Simulation summary

According to r2SCAN+U+rVV10, TiCl2F [Immm, No. 71] has a largest atomic moment of 0.67 μB, a magnetisation of 0.00 T and a lead of parallel spins over the best other order of -10 meV per magnetic atom.
At the r2SCAN+U level, CuMg7O8 [P4/mmm, No. 123] (remark: the magnetic order is undecided) shows a largest atomic moment of 0.62 μB and a magnetisation of 0.00 T.
According to r2SCAN+U, Ni2P2O7 [C2/m, No. 12] has a largest atomic moment of 1.74 μB, a magnetisation of 0.00 T and a lead of parallel spins over the best other order of -4 meV per magnetic atom.
At the r²SCAN level, Mn3Pd3Au2 [Cmmm, No. 65] (remark: the magnetic order is undecided) shows a largest atomic moment of 4.24 μB, a magnetisation of 0.47 T, a size of the spin polarisation at Fermi level of 35 % and a lead of parallel spins over the best other order of -104 meV per magnetic atom.
At the r²SCAN level, Nb3VS6 [P6_322, No. 182] (remark: the magnetic order is undecided) shows a largest atomic moment of 1.80 μB, a magnetisation of 0.00 T, a size of the spin polarisation at Fermi level of 0.00 % and a lead of parallel spins over the best other order of -3 meV per magnetic atom.
At the r2SCAN+U level, MgNiMn3O8 [R-3m] shows a largest atomic moment of 2.69 μB, a magnetisation of 0.58 T and a lead of parallel spins over the best other order of -16 meV per magnetic atom.
According to r²SCAN, YVFe11 [Imm2, No. 44] has a largest atomic moment of 2.91 μB, a magnetisation of 1.68 T and a size of the spin polarisation at Fermi level of 29 %.
At the r²SCAN level, ScNi4P3 [Pnma, No. 62] (remark: the magnetic order is undecided) shows a largest atomic moment of 0.18 μB, a magnetisation of 0.05 T, a size of the spin polarisation at Fermi level of 20 % and a lead of parallel spins over the best other order of 3 meV per magnetic atom.
At the r²SCAN level, Co3Sn2 [Pnma] shows a largest atomic moment of 1.63 μB, a magnetisation of 0.64 T, a size of the spin polarisation at Fermi level of 52 % and a lead of parallel spins over the best other order of 4 meV per magnetic atom.
According to r²SCAN, BaSrCoN2 [C2/m, No. 12] has a largest atomic moment of 1.62 μB, a magnetisation of 0.00 T and a lead of parallel spins over the best other order of -143 meV per magnetic atom.
When FePO4 (Pnma) is measured, the ordered moment is 4.15 μB (for Fe, at 2 K, by neutron diffraction, on a powder). At the r²SCAN level, α-quartz-type FePO4 [P3_121, No. 152] shows a largest atomic moment of 3.76 μB, a magnetisation of 0.00 T and a lead of parallel spins over the best other order of -24 meV per magnetic atom.
At the r²SCAN level, Y3U2O10 [C2/m] (remark: the magnetic order is undecided) shows a largest atomic moment of 0.49 μB, a magnetisation of 0.06 T and a lead of parallel spins over the best other order of 0.0 meV per magnetic atom.
At the r²SCAN level, RhCu4 [R-3m] (remark: the magnetic order is undecided) shows a largest atomic moment of 0.26 μB, a magnetisation of 0.05 T, a size of the spin polarisation at Fermi level of 25 % and a lead of parallel spins over the best other order of 3 meV per magnetic atom.
According to r²SCAN, MnB4 [Pnnm, No. 58] has a largest atomic moment of 0.74 μB, a magnetisation of 0.00 T, a size of the spin polarisation at Fermi level of 0.00 % and a lead of parallel spins over the best other order of -15 meV per magnetic atom.
According to HSE, Y4C2F [R3m, No. 160] (remark: the magnetic order is undecided) has a largest atomic moment of 0.08 μB and a magnetisation of 0.02 T.
At the r2SCAN+U level, Sr2CrO3Cl [P4/nmm, No. 129] shows a largest atomic moment of 2.28 μB, a magnetisation of 0.00 T and a lead of parallel spins over the best other order of -8 meV per magnetic atom.
At the r2SCAN+D4 level, Y4As3 [I-43d] (remark: the magnetic order is undecided) shows a largest atomic moment of 0.21 μB, a magnetisation of 0.14 T, a size of the spin polarisation at Fermi level of 26 % and a lead of parallel spins over the best other order of 4 meV per magnetic atom.
At the r2SCAN+U level, ZnAlCrO4 [Imma] shows a largest atomic moment of 2.43 μB, a magnetisation of 0.00 T and a lead of parallel spins over the best other order of -14 meV per magnetic atom.
At the r²SCAN level, MnFe4Ge3 [Pm, No. 6] shows a largest atomic moment of 3.53 μB, a magnetisation of 0.00 T, a size of the spin polarisation at Fermi level of 0.00 % and a lead of parallel spins over the best other order of -9 meV per magnetic atom.
According to r2SCAN+U, Li2MnGeO4 [Pmn2_1, No. 31] has a largest atomic moment of 4.07 μB, a magnetisation of 0.00 T and a lead of parallel spins over the best other order of -4 meV per magnetic atom.
According to r²SCAN, Sr2RhHfO6 [C2/m, No. 12] has a largest atomic moment of 0.50 μB, a magnetisation of 0.09 T and a lead of parallel spins over the best other order of 34 meV per magnetic atom.
At the r2SCAN+rVV10 level, Ti2NbO6 [P-31m] shows a largest atomic moment of 0.25 μB, a magnetisation of 0.12 T, a size of the spin polarisation at Fermi level of 90 % and a lead of parallel spins over the best other order of 10 meV per magnetic atom.
According to r²SCAN, ZrVO4 [C2/c] has a largest atomic moment of 0.75 μB, a magnetisation of 0.00 T and a lead of parallel spins over the best other order of -1 meV per magnetic atom.
At the r²SCAN level, ScIn [P4/mmm, No. 123] shows a largest atomic moment of 0.40 μB, a magnetisation of 0.00 T, a size of the spin polarisation at Fermi level of 0.00 % and a lead of parallel spins over the best other order of -4 meV per magnetic atom.